Computed values

Formula  Symmetry  System  Functional  Remark  Result  experiment
In2Al2N3P  Pm  neutral Al antisite on the In site (next to 2 N and 2 P), -2.4% biaxial epitaxial strain on (001) (ordered-phase indexing), 32-atom simulation cell, elemental phases as reference  DFT (r2SCAN)  doubtful: it includes the strain energy of another functional's geometry  defect formation enthalpy ΔHf -3.3 eV  -
Sc4CuC2Sb  P-6m2  Ge incorporated on the Sb sublattice, 1-in-4 replacement  DFT-PBEsol  -  substitution energy 0.2 eV  -
Pt5In  Cmmm  -  r²SCAN+D3(BJ)+SOC  -  N(E) within ~0.2 eV of EF 0.865 states/eV per atom  -
HfGeO4  I41/amd  -  DFT-PBEsol  -  average volume per atom 12 Å3/atom  HfGeO4 (I41/a): volume 10.34 Å³/atom (diffraction)
(010)-oriented Ti2Pd3 surface  Cmcm  4.7 Å thick film  DFT-PBEsol  -  theoretical band gap 0.0 eV  -
Mg6Pt5Au  P2/m  Ca incorporated on the Mg sublattice (next to 2 Au, 4 Mg and 6 Pt), 1-in-12 replacement  SOGGA11  -  N(E) within ~0.4 eV of EF 0.257 states/eV per atom  -
In2CdGeSe4  I-42m  -  rMS-RPBEl  -  heat of formation -0.3 eV atom⁻¹  -
NbW4CN4  P3m1  As incorporated on the N sublattice (site 2 of 4), 1-in-16 replacement  DFT-PBEsol  -  N(E) within ~0.4 eV of EF 0.323 states/eV per atom  -
MgLa2Sn9  P4/mmm  As incorporated on the Sn sublattice (site 3 of 4), 1-in-18 replacement  hybrid DFT (HSE06)  doubtful: it includes the strain energy of another functional's geometry  substitution energy 0.0 eV  -
(0001)-oriented Ti2VMo2 surface  R-3m  4.5 Å thick film  r²SCAN+SOC  -  electron work function 3.5 eV  -
V3Cr3Mn2  Pmmm  neutral V vacancy (site 2 of 3), 32-atom cell  DFT-PBEsol  -  N(E) within ~0.4 eV of EF 0.800 states/eV per atom  -
Ba4Cu4P2SbAs  Imm2  -  DFT-PBEsol  -  N(E) within ~0.4 eV of EF 0.261 states/eV per atom; mixing energy relative to Ba2Cu2PAs and Ba2Cu2PSb in the P-6m2 structure 1.556 meV/atom  -
(10-10)-oriented SrMgAg2In2 surface  P-3m1  12.3 Å thick film  hybrid DFT (HSE06)  -  N(E) within ~0.2 eV of EF 0.464 states/eV per atom  -
Rb4KH5  R-3m  Ca substituting for Rb (site 2 of 2), 1 in 12  DFT-PBEsol  -  substitution energy 0.0 eV  -
Ga7AlN5P3  Pm  As incorporated on the N sublattice (site 1 of 5), 1-in-10 replacement  SevenNet-l3i5 (machine-learned potential)  -  substitution energy 1.0 eV  -
Rh4NiSi2  R-3m  -  DFT (r2SCAN)  -  average volume per atom 13 Å3/atom  -
Cd7SnS2Se6  Cm  neutral Se vacancy (site 6 of 6), 32 atoms per supercell  hybrid DFT (HSE06)  -  theoretical occupied-unoccupied gap 0.000 eV  -
SrPd2Si2  I4/mmm  (100) surface, 8.5 Å film  HSEsol  -  theoretical band gap 0.0 eV  -
Hf3TiC2S2  P3m1  N incorporated on the C sublattice (next to 3 Hf and 3 Ti), 1-in-8 replacement  r²SCAN+SOC  -  N(E) within ~0.4 eV of EF 0.257 states/eV per atom  -
SbVO4  P21/c  -  DFT (r2SCAN)  not the ground state  highest spin moment of any atom 1.640 μB  -
CaCu2Al  R-3m  neutral H interstitial, 32-atom cell  DFT (r2SCAN)  -  N(E) within ~0.4 eV of EF 0.395 states/eV per atom  -
TiTa2V3C3  P3m1  -  DFT (r2SCAN)  -  N(E) within ~0.4 eV of EF 0.552 states/eV per atom  -
Cs4Li4Se3S  Cm  -  hybrid DFT (HSE06)  doubtful: the cell and its end members may not have kept one structure  mixing energy relative to CsLiSe and CsLiS in the Cmcm structure 1.016 meV/atom  -
Pd2NiZn  Fm-3m  neutral Zn vacancy, 32 atoms per supercell  DFT (r2SCAN)  -  mean outward relaxation of the nearest neighbours around the defect -0.086 Å; max. displacement of host atoms 0.086 Å  -